MoS₂Se₂Ti (No. 156) (lattice fixed to that of WMoS₂Se₂) was studied in PBE+D3(BJ), where its average nearest-neighbor distance ⟨dNN⟩ equals 2.435 Å and its mean Ti-site bond distance (CN = 6) equals 2.456 Å.
TaZrC2 (R-3m) was studied in PET-OMat-S (machine-learned potential) (remark: without LO-TO splitting), where its top zone-centre optical mode equals 675 cm⁻¹.
Hf₃N₈Si₃ (No. 5) was studied in DFT-PBE, where its computed bandgap equals 1.81 eV.
BiGaGe₂Te₅ (No. 160) was studied in LDA (VWN), where its average DOS within approximately ±0.2 eV of the Fermi level equals 0.312 states/eV per atom.
Se₇Te₅ (No. 1) was studied in DFT-PBEsol, where its largest Se–ligand distance in the first coordination shell equals 2.699 Å.
Within DFT (LDA), CaO₆Sn₂Sr (No. 51) (67% unlike-species pairs, Pmma ordering) is found to have a volume of 12.6 A^3/atom.
ZnSnS3 (R3c) was studied in PBE+D3(BJ), where its ρ_calc equals 4.653 g/cc, its average nearest-neighbor distance ⟨dNN⟩ equals 2.444 Å, its lattice parameter along the a axis equals 6.363 Å, its lattice constant c equals 17.12 Å and its minimum nearest-neighbour distance for Sn equals 2.512 Å.
Within PET-OMat-S (machine-learned potential), Ga₃Hf₃In₂ (No. 187) is found to have a softest optical mode frequency at q = 0 (negative if unstable) of 57.75 cm⁻¹.
B₄Lu₃Ni₁₁ (No. 191) was studied in DFT-PBE, where its lattice parameter along the a axis equals 4.905 Å and its lattice constant c equals 10.06 Å.
rock-salt CsI ((001) biaxial strain, ε = +1.5%) was studied in DFT-PBEsol, where its hole conductivity effective mass (directional harmonic mean) equals 1.184 m₀, its ΔE vs. the undeformed cell equals 1.763 meV atom⁻¹ and its average of the two in-plane principal stresses (tension taken as positive) equals 0.358 GPa.
KInH2O2 (Pm) was studied in DFT-PBEsol, where its volume equals 12.5 A^3/atom.
HgMgS₂ (No. 160) was studied in DFT-PBE, where its hole conductivity effective mass (directional harmonic mean) equals 0.288 m₀, its G_Hill equals 17.32 GPa, its Hill-averaged Young's modulus equals 46.83 GPa, its C11 equals 82.88 GPa and its C12 equals 42.19 GPa.
bcc Fe (Im-3m) was studied in DFT-PBE, where its bulk modulus B equals 194 GPa. In the lab, it shows a bulk modulus of 168 GPa (α, 300 K).
Cd₃HgS₄ (No. 156) was studied in PBE0@PBE, where its computed bandgap equals 2.18 eV.
Within GFN1-xTB (tight binding), 2H-Se₂W ((0001) biaxial strain, ε = +1.2%) is found to have a volume of 19.2 A^3/atom. Measurements on unstrained Se2W (P63/mmc) find a volume of 20.26 Å³/atom (diffraction).
Within LAK, TaNbMo2 (Pmmm) is found to have a volume of 17.5 A^3/atom.
GeIn₂O₇Si (No. 8) was studied in DFT-PBEsol, where its computed lowest direct band-gap energy E_dir equals 2.165 eV.
Within PBEsol+D3(BJ), AuBaBi (No. 194) (remark: doubtful: it includes the strain energy of another functional's geometry) is found to have a formation energy per atom of -0.79 eV per atom.
delta′-NNb ((0001) biaxial strain, ε = +1.6%) was studied in TPSS, where its average DOS within approximately ±0.2 eV of the Fermi level equals 0.207 states/eV per atom and its Fermi velocity averaged over the Fermi surface equals 4.822 10⁵ m/s.
Ag₃V (No. 221) (+0.5% uniaxial strain parallel to [111]) was studied in PW91, where its magnetic moment equals 0.87 μB per atom.
A sheet of TaPtS4 was studied in PET-MAD-S 1.6 (machine-learned potential) (remark: without LO-TO splitting), where its top zone-centre optical mode equals 334 cm⁻¹.
Ge₂NiPt₇Si₆ (No. 6) was studied in SevenNet-0 (machine-learned potential) (remark: without LO-TO splitting), where its top zone-centre optical mode equals 378 cm⁻¹.
Within DFT-PBE, CdO₆Sn₅ (No. 8) is found to have an electron band mass of 0.27 m₀.
cubic OSZr was studied in HSE06@PBE, where its computed lowest direct band-gap energy E_dir equals 4.477 eV.
Within DFT-PBE, Sc6Cr16Au7 (Fm-3m) is found to have a lattice parameter along the a axis of 12.63 Å.
Within DFT-HSE06, CdGeHfO₆Zn (No. 146) is found to have a computed bandgap of 4.02 eV.
Within GW (G0W0 from PBE), LiS₆SbTi₂ (No. 146) (+1.5% uniaxial strain parallel to [0001]) is found to have a computed lowest direct band-gap energy E_dir of 1.454 eV.
Within DFT-PBE, L10 FeNi ((110) biaxial strain, ε = +2%) is found to have a magnetic moment of 1.57 μB per atom. Measurements on unstrained Fe0.5Ni0.5 (alloy, Fm-3m) find a saturation moment per atom of 1.65 μB (magnetisation).
ψ-Au₃In₂ ((0001) biaxial strain, ε = +2.4%) was studied in DFT-PBE, where its volume equals 22.7 A^3/atom.
Within HSE06@PBE, defect chalcopyrite CdGa₂Se₄ ((110) biaxial strain, ε = +2%) is found to have a computed bandgap of 2.10 eV. As measured, unstrained CdGa2Se4 (defect chalcopyrite, I-4) has a band gap of 2.43 eV (298 K).
Within revPBE, alpha-quartz SiO2 (P3221) is found to have a volume of 13.8 A^3/atom. Measurements on it find a volume of 12.56 Å³/atom (diffraction).
Within r²SCAN+SOC, ScTe (No. 225) is found to have a volume of 25.5 A^3/atom. In the lab, ScTe (P63/mmc) shows a volume of 24.71 Å³/atom (293 K, diffraction).